Crystal	Symmetry	Case	experimental value	Method	Mean atomic volume [A^3/atom]
Al6FeGa2	P-62m	-	-	r²SCAN	15.4
Sr2BeP2	Cmc21	-	-	r²SCAN	24.8
AlCuO2	R-3m	-	volume 10.04 Å³/atom (diffraction)	r²SCAN	9.2
Sr5Ta4O15	P-3m1	-	-	HSE06	13.3
Sn11RuO24	Pmmm	-	-	HSEsol	11.7
HoSc15In16S48	P1	-	-	HSE06+D3	22.5
SrNi2Si	Pmmn	-	-	r²SCAN	18.4
Ag4Ge	I4/m	-	-	r²SCAN	17.3
BiLa2Ni	Pnma	-	-	r²SCAN	29.3
Mo2NbTc	Pmmm	without spin polarization	-	r²SCAN	15.8
Mg4Pd2Pr	P42/mnm	-	-	r²SCAN	21.1
fcc Co	-	without spin polarization	Co (Fm-3m): volume 11.17 Å³/atom (diffraction)	r²SCAN	9.9
Ag16Al7Ga8InSe32	I-4	-	-	HSEsol	24.3
CaYIn	P63/mmc	-	-	r²SCAN	29.2
Ge16LiNb8Ti16	P4/m	without spin polarization	-	r²SCAN	16.1
O31SSn16	Cm	without spin polarization	-	r2SCANh	12.2
As4CaCdSn2	I-4	-	-	r2SCAN+rVV10	29.7
Y4ZnTe3	Cmcm	-	-	r2SCAN+rVV10	27.6
LiBaPb11	C2/m	-	-	r2SCAN+rVV10	31.1
Mg2NiIr5B2	P4/mbm	-	-	r²SCAN	12.6
Al2CoO4	Fd-3m	-	-	r2SCANh	9.4
Al2C3Ti5 MAX phase	-	-	-	r²SCAN	13.2
ordered Zr0.5Ti0.5Te2	P2/m	-	-	optB86b-vdW	28.1
AlPt3U2	C2/m	-	-	r²SCAN	19.8
AgSi3Tb2	Fmmm	-	-	r²SCAN	19.9
Ag2GeTe3	Imm2	-	-	r2SCAN+rVV10	30.8
K4Au8Ga	C2/m	-	-	r²SCAN	25.1
orthorhombic CaZrO3	Pnma	-	volume 12.87 Å³/atom (diffraction)	r²SCAN	12.9
Ni19Ge12	C2	-	-	r²SCAN	12.3
NbNi6Zr	P-6m2	-	-	r²SCAN	12.4
Zn2AlO2N	Cmc21	-	-	r2SCAN+rVV10	11.2
NbO6ScSr2	P21/c	-	-	r²SCAN	13.1